HgCdTe2 (space group R3m) / HSE06+D3 / calculated minimum direct energy gap: 0.69 eV / calculated fundamental gap including spin–orbit effects: 0.39 eV / crystal density: 7.05 g/cm3 / energy relative to the most stable decomposition products: 4 meV per atom
monoclinic SrPbO₂ (space group P2₁/c) / HSE06 / calculated minimum direct energy gap: 2.27 eV
monoclinic LaBiO₄ (space group C2/c) / HSE06 / calculated minimum direct energy gap: 2.73 eV / calculated fundamental gap including spin–orbit effects: 2.72 eV / crystal density: 7.74 g/cm3 / energy relative to the most stable decomposition products: 36 meV per atom
cubic SrLa₂O₄ (space group Fd3̄m) / HSE06 / calculated minimum direct energy gap: 5.14 eV
monoclinic Ga₂TeSe₂ (space group Cc) / HSE06 / calculated minimum direct energy gap: 1.31 eV
orthorhombic SrCa₂UN₄ (space group Fmm2) / HSE06 / calculated minimum direct energy gap: 2.70 eV
Ba2OTe (space group P4/nmm) / HSE06 / calculated minimum direct energy gap: 1.61 eV; vs measured: band gap = 2.93 eV (single crystal, optical absorption edge)
cubic cadmium polonide (CdPo) (space group F4̄3m) / HSE06 / calculated minimum direct energy gap: 0.14 eV / crystal density: 6.92 g/cm3 / energy relative to the most stable decomposition products: -224 meV per atom; vs measured: density = 7.2 g/cm³ (sphalerite)